Computed values

LaCo2B2 (space group I4/mmm, No. 139), at 3 GPa / r²SCAN+SOC / electronic density of states near the Fermi level (within about 0.2 eV) 0.403 states/eV per atom
GaO (space group Imm2, No. 44), -0.5% uniaxial strain along [010] / GGA-PBEsol / cell volume per atom 15.3 A^3/atom
Hf4AsN2S (space group P-6m2, No. 187) / r²SCAN+SOC / calculated electronic band gap 0.00 eV
Mg2Ge4Te2SSe3 (space group Cm, No. 8) / r²SCANh+SOC (remark: doubtful: it includes the strain energy of another functional's geometry) / Mg2Ge4S3Se3–Mg2Ge4Te3Se3 mixing energy (Cm endmembers as reference) -13.01 meV per atom
LaTaO4 (space group C2/m, No. 12) / r²SCAN / calculated electronic band gap 4.19 eV
L10 MnPd, +1% uniaxial strain along [001] / HSE / calculated electronic band gap 0.00 eV
Ba2Au2AsP (space group Amm2, No. 38) / r²SCAN / crystallographic density Dx 8.028 g/cm³ / avg. NN distance rNN 2.878 angstrom / average nearest-neighbor distance around Au (CN = 3) 2.601 angstrom
1T-MoTe2, on the lattice of VTe2 / r²SCAN+rVV10 (remark: without LO-TO splitting) / ω_max(Γ) 245 cm^-1 [lab value: unstrained MoTe2 (P63/mmc): highest zone-centre phonon = 290 cm⁻¹ (micro-Raman)]
CdHg2Zn2S5 (space group Imm2, No. 44) / PET-OMAD-S (machine-learned potential) (remark: without LO-TO splitting) / ω_max(Γ) 303 cm^-1
A-type Y2O3, +2.25% uniaxial strain along [1-100], other dimensions held / M06-SX / calculated lowest direct bandgap 6.172 eV [lab value: unstrained Y2O3 (cubic, Ia-3): band gap = 5.6 eV]
TaRh2Al3 (space group P4/mmm, No. 123) / optB88-vdW / calculated electronic band gap 0.00 eV
FeRh2In (space group P4/mmm), -3% uniaxial strain along [100] / N12 / cell volume per atom 14.7 A^3/atom
Ti4InSnC2 (space group P-6m2, No. 187), on the lattice of Ti4InAlC2 / AM05 / electronic density of states near the Fermi level (within about 0.2 eV) 0.380 states/eV per atom
hexagonal MnCoGe / LDA / electronic density of states near the Fermi level (within about 0.2 eV) 0.825 states/eV per atom / spin polarization P close to the Fermi level -17.33 % / largest local magnetic moment (spin contribution) 2.153 μB [lab value: ordered moment = 2.4 μB (hexagonal Ni2In-type, for Mn, NMR)]
Hf3TiCN3 (space group P4mm) / HSE / electronic density of states near the Fermi level (within about 0.2 eV) 0.264 states/eV per atom
AgPd (space group I4_1/amd, No. 141) / r²SCAN / crystallographic density Dx 11.12 g/cm³ / avg. NN distance rNN 2.826 angstrom / lattice parameter a 4.006 angstrom / unit-cell parameter c 7.975 angstrom / average distance from the Ag site to its 12 nearest neighbors 2.828 angstrom
CaLa2Te3 (space group P-3m1, No. 164) / vdW-DF-C09 / formation energy -1.64 eV per atom
CuAsS2 (space group Pnma, No. 62) / r²SCAN (remark: without LO-TO splitting) / ω_max(Γ) 384 cm^-1
Cu2GaAlSe4 (space group I-4, No. 82), +1.8% shear strain between [110] and [001] / r²SCAN / calculated electronic band gap 0.97 eV [lab value: unstrained CuAl0.5Ga0.5Se2 (alloy): band gap = 2.21 eV (single crystal, 10 K, from A exciton series, wavelength-modulated reflectivity)]
Si4C3Ge (space group Pmm2, No. 25), +1% biaxial strain in the (001) plane / rev-vdW-DF2 / electronic density of states near the Fermi level (within about 0.2 eV) 0.102 states/eV per atom / average of the two in-plane principal stresses (tension taken as positive) 2.935 GPa
MgHg2ZnSe4 (space group R3m), +1.6% uniaxial strain along [0001] / GGA-PBEsol / calculated electronic band gap 0.00 eV
CaZn3Se4 (space group Pm) / vdW-DF2 / cell volume per atom 28.4 A^3/atom
β-TaNO (space group P2_1/c, No. 14) / DD-r²SCANH / calculated electronic band gap 3.24 eV [lab value: band gap = 2.5 eV (approximate value)]
Ir5Pt3 (space group P4/mmm, No. 123), at 7.5 GPa / optB88-vdW / calculated electronic band gap 0.00 eV
TlAgSe (space group P4/nmm) / SG4 / cell volume per atom 24.2 A^3/atom [lab value: TlAgSe (Pnma): volume = 25.11 Å³/atom (diffraction)]
Sr3ZnN2O (space group P4/mmm, No. 123) / r²SCANh / calculated electronic band gap 1.85 eV
BaSr3Pd4Ag2 (space group C2, No. 5) / GAM / cell volume per atom 28.0 A^3/atom
4H-Ge, -0.8% uniaxial strain along [11-20] / GGA-PBEsol / cell volume per atom 22.9 A^3/atom [lab value: unstrained Ge (Fd-3m): volume = 22.64 Å³/atom (298 K, diffraction)]
V4MoAl (space group P4/mmm, No. 123) / HSE / softest optical mode frequency at q = 0 (negative if unstable) 87.96 cm^-1
LiYSSe (space group R3m, No. 160) / PET-OMAD-S+D3(BJ) (machine-learned potential) / elastic stiffness constant C44 29.48 GPa / Hill-averaged Poisson ratio 0.235 / longitudinal acoustic velocity (polycrystalline average) 4.777 km/s / polycrystalline transverse sound velocity 2.811 km/s / θD from the mean sound velocity 342.7 K
LaRh2Si2N (space group I4/mmm, No. 139) / PBEsol+DMFT / largest paramagnetic-state d-shell local moment at long times 0.040 μB / maximum short-time (τ = 0) d-shell moment 1.158 μB / ratio of the quasiparticle effective mass to the band mass 1.033
KRhTe2 (space group R-3m, No. 166) / r²SCAN (remark: doubtful) / reciprocal of the direction-averaged inverse hole effective mass 0.644 mₑ